Calculations on Al4V2O11 (P321) (temperature: 300) with r2SCAN+D4 yield a lattice thermal conductivity in its best direction at 300 K by the Boltzmann equation in r2SCAN of 11.98 W/(m K), a mean lattice thermal conductivity with one isotope of each element at 300 K by the Boltzmann equation in r2SCAN of 8.67 W/(m K), a share of the heat-carrying phonons' scattering that is by four-phonon collisions at 300 K by the Boltzmann equation in r2SCAN of 6.8 %, a free path beyond which half of the heat is carried at 300 K by the Boltzmann equation in r2SCAN of 42.7 nm, a lattice thermal conductivity along a at 300 K by the Boltzmann equation in r2SCAN of 11.98 W/(m K) and a lattice thermal conductivity along b at 300 K by the Boltzmann equation in r2SCAN of 11.98 W/(m K).
With r2SCAN+rVV10, we obtain for zb-BBi a density of 8.92 g/cm³, an energy above competing phases of 754 meV/atom and a cohesive energy of 3.67 eV/atom.
Calculations on Cs2Ni2Mo3O12 (P213) (temperature: 300, mass of: Cs, mass: 23.0) with Boltzmann equation in r2SCAN+U, with Cs's mass set to 23 (remark: without scattering by spins) yield a mean lattice thermal conductivity at 300 K by the Boltzmann equation in r2SCAN+U, with one element's mass changed of 1.03 W/(m K), a lattice thermal conductivity in its best direction at 300 K by the Boltzmann equation in r2SCAN+U, with one element's mass changed of 1.03 W/(m K), a lattice thermal conductivity in its worst direction at 300 K by the Boltzmann equation in r2SCAN+U, with one element's mass changed of 1.03 W/(m K), a ratio of the best direction's lattice thermal conductivity to the worst's at 300 K by the Boltzmann equation in r2SCAN+U, with one element's mass changed of 1.00, a mean lattice thermal conductivity with one isotope of each element at 300 K by the Boltzmann equation in r2SCAN+U, with one element's mass changed of 1.03 W/(m K) and a lattice thermal conductivity along a at 300 K by the Boltzmann equation in r2SCAN+U, with one element's mass changed of 1.03 W/(m K).
Calculations on K2Ba3Ta2W2O15 (P-3m1) (temperature: 300) with Boltzmann equation in r2SCAN yield a mean lattice thermal conductivity at 300 K by the Boltzmann equation in r2SCAN of 3.06 W/(m K), a lattice thermal conductivity in r2SCAN at 300 K in the worst direction of 2.18 W/(m K), a ratio of the lattice thermal conductivity in r2SCAN at 300 K in the best direction to that in the worst of 1.6, a mean width of the phonons, as a share of their frequency, in r2SCAN at 300 K of 2.0 % and a share of the lattice thermal conductivity that is tunnelling between modes at 300 K by the Boltzmann equation in r2SCAN of 17.10 %.
Calculations on Ta2NbN4 (I4/mmm) with r2SCAN+rVV10 yield a width of the hyperbolic range of photon energy of 1.03 eV, a chroma C* of 15, a lightness L* of 79, a redness a* of 6, a yellowness b* of 14 and a least plasma energy over polarisations of 2.86 eV.
Calculations on KFe(SeO3)2 (P-3m1) with r2SCAN+U yield a formation energy of -1.3 eV per atom.
With HSE06, we obtain for rock-salt AgCl (Fm-3m) a strongest infrared line in HSE06 of 94 cm⁻¹, a strength of the strongest infrared line in HSE06 of 229 km/mol per formula unit, a strength per volume of all the infrared lines in HSE06 of 5.22 km/mol per Å³, a share of the strongest infrared line in the strength of all, in HSE06 of 100 % and a highest vibration at Γ, without the longitudinal shift, in HSE06 of 94 cm⁻¹. When AgCl (Fm-3m) is measured, the highest zone-centre phonon is 105 cm⁻¹ (290 K, far-infrared reflection).
With phonons at Γ and the response to a field (r2SCAN+rVV10), we obtain for Au3AsS3 (R3c) (temperature: 600, carriers: electrons, doping: 19) a static permittivity, as AMSET was given it of 10.2 and a polar phonon's effective energy of 23 meV.
With HSE06, we obtain for (NO)(B2F7) (P1) a calculated band gap of 4.9 eV.
Calculations on Ta5Ga3C (P63/mcm) with r2SCAN, intrinsic part, bands filled at 300 K yield a spin Hall conductivity in r2SCAN of -1309 ħ/e S/cm and a spin Hall conductivity in r2SCAN with the spin along its own flow of 461 ħ/e S/cm.
With r2SCAN+U, we obtain for La7Mo7O30 (R-3) (temperature: 300) a share of the heat-carrying phonons' scattering that is by four-phonon collisions at 300 K by the Boltzmann equation in r2SCAN+U of 3.5 % and a free path beyond which half of the heat is carried at 300 K by the Boltzmann equation in r2SCAN+U of 26.1 nm.
With r2SCAN, we obtain for stannite Cu2HgSiTe4 (I-42m) a net magnetic moment of 0.0 μB per atom.